Compound  Space group  System  experimental value  Functional  Remark  Result
cubic LiZn  Pm-3m  -  -  MS2  -  mean density of states in a window of roughly ±0.2 eV centred on EF 0.299 states/eV per atom; Fermi velocity averaged over the Fermi surface 10.67 10⁵ m/s
InS  P-6m2  neutral In vacancy (site 1 of 2), 32-atom cell  -  PBE+D3(BJ)  doubtful  total spin moment per cell 0.423 μB; maximum local spin moment 0.051 μB
orthorhombic TiOCl (titanium(III) oxychloride)  Pmmn  sheet, 1 monolayer  -  rev-vdW-DF2  -  cleavage energy 0.22 J/m²
NbWO4  Cmmm  (100) surface, 13.9 Å film  -  PET-MAD-S 1.6 (machine-learned potential)  -  surface energy per unit area 1.83 J/m²
tetragonal LiFeAs (lithium iron arsenide)  P4/nmm  (100) face, slab thickness = 3.8 Å  -  revPBE  -  WF 3.86 eV
trigonal AuAlTe2  P3m1  -  -  PBEsol  without LO-TO splitting  ω_max(Γ) 311 cm⁻¹
FeSe  P4/nmm  -  -  LDA  doubtful  mean density of states in a window of roughly ±0.2 eV centred on EF 0.732 states/eV per atom; Fermi velocity averaged over the Fermi surface 2.523 10⁵ m/s
Cs2PbCdBr5Cl  Pmmm  -  -  SevenNet-0 (machine-learned potential)  -  highest zone-center phonon frequency of the computed cell 159.5 cm⁻¹
gamma-titanium aluminide  -  (110) face, slab thickness = 14.0 Å  -  WC  doubtful: it includes the strain energy of another functional's geometry  surface energy per unit area 1.81 J/m²
rhombohedral ordered PbSe0.8Te0.2  R-3m  -  -  PBEsol  without LO-TO splitting  ω_max(Γ) 145 cm⁻¹
C (carbon)  -  As_{C} in a sheet, site fraction 1/32  -  PBE  -  computed largest spacing between adjacent energy levels near the Fermi level 0.353 eV; computed occupied-unoccupied gap 0.072 eV
TiN (titanium mononitride)  -  neutral N_{i}, simulation box of 32 atoms  -  PBEsol  -  mean density of states in a window of roughly ±0.4 eV centred on EF 0.376 states/eV per atom
monoclinic ordered W0.5Mo0.5Si2  C2/m  (100) face, slab thickness = 3.9 Å  -  PBEsol  -  mean density of states in a window of roughly ±0.2 eV centred on EF 1.178 states/eV per atom
monoclinic ordered CuInS0.5Se1.5  C2  -  -  r2SCAN  doubtful: it includes the strain energy of another functional's geometry  formation energy per atom -0.58 eV per atom
BiPTa2O4S4  Cm  -  -  PBE+D3(BJ)  -  V/N 18.5 Å3/atom
rhombohedral NaNCO  R3m  (11-20) face, slab thickness = 8.6 Å  -  LDA  -  ionization energy 6.34 eV
cubic Ni3RuSi8  Pm-3m  -  -  PBE  -  V/N 13.8 Å3/atom
AlTaO4  Cmc21  -  -  PBEsol  -  formation energy per atom -2.76 eV per atom
monoclinic gallium(III) oxide  -  (100) face, slab thickness = 5.9 Å  -  LDA  -  mean nearest-neighbour distance 1.850 Å; slab thickness between the outermost nuclei 4.062 Å; shortest nearest-neighbor distance 1.836 Å
dhcp cobalt  P63/mmc  (0001) face, slab thickness = 6.1 Å  -  PBE  -  net magnetization 1.65 μ_B/atom
HfSSe  -  I substituting for S in a sheet, 14.3% I  -  RPBE  -  computed largest spacing between adjacent energy levels near the Fermi level 0.858 eV; computed occupied-unoccupied gap 0.000 eV
monoclinic Sn3SSe5  Cm  sheet, 1 monolayer  -  r2SCAN+D3(BJ)  -  mean nearest-neighbour distance 2.664 Å; distance between the outermost atomic planes 3.198 Å; a 3.796 Å; unit-cell edge length b 19.69 Å
trigonal PtSTe  P3m1  sheet, 1 monolayer  -  PBE+D3(BJ)  -  mean nearest-neighbour distance 2.526 Å; distance between the outermost atomic planes 2.661 Å; a 3.759 Å
gallium-I  -  (001) face, slab thickness = 9.3 Å  Ga (Cmce): mean surface energy 0.767 J/m² (283 to 293 K)  CHGNet 0.3.0 (machine-learned potential)  -  surface energy per unit area 0.27 J/m²
tetragonal SrCu2Sb2  P4/nmm  -  -  r2SCAN  -  mean density of states in a window of roughly ±0.4 eV centred on EF 0.284 states/eV per atom
tetragonal LaSi2TaO8  I-4m2  -  -  SevenNet-0 (machine-learned potential)  -  formation energy per atom -2.87 eV per atom
monoclinic TiNbGe2Si2  C2  (100) face, slab thickness = 8.5 Å  -  PBEsol  doubtful: the k-mesh, or the interpolation on it, may be too coarse  mean density of states in a window of roughly ±0.2 eV centred on EF 0.587 states/eV per atom
rhombohedral CdZnAsCl  R3m  neutral Cd_{Zn}, 28 atoms per supercell, pure elements as reference  -  PET-OMat-S (machine-learned potential)  -  formation energy 0.28 eV
hexagonal MoN (molybdenum mononitride)  P63/mmc  (10-10) face, slab thickness = 12.3 Å  bulk MoN (P63mc): band gap 0 eV (a metal, no gap)  r2SCAN  -  computed band gap 0.00 eV
Si2CGe  Pmn21  neutral Si vacancy (4-fold site), 32-atom cell, from the pure elements  -  r2SCAN+D3(BJ)  doubtful: it includes the strain energy of another functional's geometry  formation energy -0.36 eV
orthorhombic Fe2CoNi  Pmmm  (110) face, slab thickness = 4.1 Å  -  PBE  -  surface energy per unit area 2.03 J/m²
rhombohedral PdCoOS  R3m  F_{O}, site fraction 1/7  -  PBEsol  -  a 3.018 Å; c-axis lattice parameter 19.20 Å; mean distance between the dopant and its 4 nearest neighbours 2.108 Å; relative change in volume per atom 0.673 %